compound & symmetry & method & calculated band gap [eV] & expt. \\
\hline
rock salt calcium telluride & Fm$\bar{3}$m, cubic & HSE & 2.33 & optical gap 4.1 eV \\